{"formula": "anatase-type tin(IV) oxide", "case": "[001] axis strained by +3%, remaining dimensions unchanged", "xc": "DFT (LDA)", "remark": "without LO-TO splitting", "highest Γ-point phonon frequency [cm^-1]": 728, "experiment": "unstrained SnO2 (rutile, P42/mnm): highest zone-centre phonon 782 cm⁻¹ (single crystal, B2g)"}
{"formula": "tetragonal HgZnF4", "sg": "I4_1/amd", "xc": "SevenNet-0 (machine-learned potential)", "remark": "without LO-TO splitting", "highest Γ-point phonon frequency [cm^-1]": 398}
{"formula": "trigonal WMoS2Se2", "sg": "P3m1", "xc": "PBE+D3(BJ)", "remark": "without LO-TO splitting", "highest Γ-point phonon frequency [cm^-1]": 437}
{"formula": "cubic zirconium(III) nitride", "xc": "DFT (LDA)", "remark": "without LO-TO splitting", "highest Γ-point phonon frequency [cm^-1]": 513}
{"formula": "tetragonal Ga2S2Te", "sg": "I4_1md", "case": "(001) plane strained biaxially by +1.2%", "xc": "DFT-PBEsol", "remark": "without LO-TO splitting", "highest Γ-point phonon frequency [cm^-1]": 373}
{"formula": "hexagonal TaP (tantalum monophosphide)", "sg": "P-6m2", "case": "(0001) plane strained biaxially by -1.2%", "xc": "DFT (r2SCAN)", "remark": "without LO-TO splitting", "highest Γ-point phonon frequency [cm^-1]": 369, "experiment": "unstrained TaP (I41md): highest zone-centre phonon 411 cm⁻¹ (single crystal, Raman at room temperature)"}
{"formula": "FeSi-type cobalt monosilicide", "xc": "DFT-PBE", "remark": "without LO-TO splitting", "highest Γ-point phonon frequency [cm^-1]": 425, "experiment": "highest zone-centre phonon 423.4 cm⁻¹ (B20 cubic, single crystal, 40 K, inelastic neutron scattering)"}
{"formula": "SnSi3O8", "sg": "Immm", "case": "+1.5% biaxial strain in the (010) plane", "xc": "DFT-PBEsol", "remark": "without LO-TO splitting", "highest Γ-point phonon frequency [cm^-1]": 876}
{"formula": "In5PAs4", "sg": "I-4m2", "xc": "PET-MAD-S 1.6 (machine-learned potential)", "remark": "without LO-TO splitting", "highest Γ-point phonon frequency [cm^-1]": 301}
{"formula": "HgZnSe2", "sg": "P63mc", "xc": "DFT-PBEsol", "remark": "without LO-TO splitting", "highest Γ-point phonon frequency [cm^-1]": 224}
{"formula": "Sb2Te3", "sg": "R-3m", "case": "+2% biaxial strain in the (0001) plane", "xc": "PET-MAD-S 1.6+D3(BJ) (machine-learned potential)", "remark": "without LO-TO splitting", "highest Γ-point phonon frequency [cm^-1]": 173, "experiment": "unstrained Sb2Te3 (rhombohedral, R-3m): highest zone-centre phonon 165 cm⁻¹ (Raman spectroscopy)"}
{"formula": "tetragonal In3SbP2", "sg": "I-4m2", "case": "(110) plane strained biaxially by -1.5%", "xc": "DFT-PBE", "remark": "without LO-TO splitting", "highest Γ-point phonon frequency [cm^-1]": 288, "experiment": "In3SbP2 (alloy, F-43m): highest zone-centre phonon 295 cm⁻¹ (film, room-temperature Raman scattering)"}
{"formula": "wurtzite copper monochloride", "case": "+1.6% uniaxial deformation along [1-100]", "xc": "GFN1-xTB (tight binding)", "remark": "without LO-TO splitting", "highest Γ-point phonon frequency [cm^-1]": 254, "experiment": "unstrained CuCl (F-43m): highest zone-centre phonon 166 cm⁻¹ (4.2 K, inelastic neutron scattering)"}
{"formula": "tetragonal Zr4CAs4", "sg": "I4/mmm", "xc": "DFT-PBE", "remark": "without LO-TO splitting", "highest Γ-point phonon frequency [cm^-1]": 355}
{"formula": "trigonal Al5GaP6", "sg": "P31m", "case": "+1.6% (0001) biaxial strain, out-of-plane dimension fixed", "xc": "GFN1-xTB (tight binding)", "remark": "without LO-TO splitting", "highest Γ-point phonon frequency [cm^-1]": 359}
{"formula": "monoclinic PbGe9", "sg": "C2", "xc": "PET-OMAD-S (machine-learned potential)", "remark": "without LO-TO splitting", "highest Γ-point phonon frequency [cm^-1]": 182}